When a Ce-on-Nb substitution in Nb$_{2}$Cu$_{3}$O$_{8}$ in P$\bar{1}$ (1 in 4) is calculated with PBEsol (remark: not the ground state; doubtful), the substitution energy is -0.3 eV. When K$_{2}$TeI$_{2}$Br$_{2}$ in Fmmm is calculated with HSE06, the calculated band gap is 2.4 eV. In experiments on SrSnO3 (Pnma), the band gap is 4.1 eV. When strontium stannate in Imma is calculated with TASK, the calculated widest gap near the Fermi level is 3.356 eV and the calculated gap between filled and empty levels is 3.356 eV. When the (100) CuTi$_{5}$ surface in Cmmm (6.0 Å film) is calculated with HSE12 (remark: doubtful: it includes the strain energy of another functional's geometry), the surface energy is 1.9 J/m2. We ran HSE06 on a Ni-on-Cr substitution (next to 8 Cr) in Cr$_{5}$V$_{3}$ in Im$\bar{3}$m (1 in 20) and found that its density of states within about 0.4 eV of the Fermi level is 0.555 states/eV per atom. We ran HSE06 on Cd$_{4}$ZnSeSTe$_{3}$ in Cm and found that its volume is 30 Å³/atom. When the (100) CoNaF$_{3}$ surface in Pnma (11.2 Å film) is calculated with PBEsol+U (remark: not the ground state), the largest spin moment on one atom is 2.771 μB. When the neutral Ni vacancy (4-fold site) in Ni$_{3}$ScB$_{2}$ in Imma (36-atom cell, from the pure elements) is calculated with PBEsol, the formation energy is 2.6 eV. We ran rVV10 on a sheet of HfZrTiS6 in #8 (2 ML) and found that its electron affinity is 5.7 eV. When HfTaAu in P4/nmm is calculated with PBEsol, the density of states within about 0.2 eV of the Fermi level is 0.793 states/eV per atom, the shear modulus (Hill average) is 68.94 GPa, the Young's modulus (Hill average) is 182.4 GPa, the elastic constant C11 is 226.0 GPa, the elastic constant C12 is 141.0 GPa and the elastic constant C13 is 138.0 GPa. We ran HSE06 on a neutral Ga self-interstitial in defect stannite zinc gallium selenide in I$\bar{4}$2m (35-atom cell, from the pure elements) (remark: doubtful: it includes the strain energy of another functional's geometry) and found that its formation energy is 3.0 eV. When GaV$_{2}$C in R3m is calculated with MACE-MPA-0 (machine-learned potential), the volume is 12 Å³/atom. When the (110) surface of Ti4RhPd in P4/mmm (8.6 Å film) is calculated with r2SCAN+D3(BJ)-ATM, the surface energy is 2.4 J/m2. We ran PET-OMat-S (machine-learned potential) on Ru substituting for Cr in C15 NbCr2 in Fd-3m (1 in 16) and found that its substitution energy is 0.0 eV. When Au substituting for Pd (4-fold site) in La2Pd3AgP4 in C222 (1 in 9) is calculated with PET-OMat-S (machine-learned potential), the substitution energy is 0.7 eV. When AlIr$_{2}$Ta$_{2}$Sb in I$\bar{4}$2d is calculated with HSEsol, the calculated smallest direct gap is 1.215 eV and the hole mass (harmonic mean over directions) is 0.553 m_e.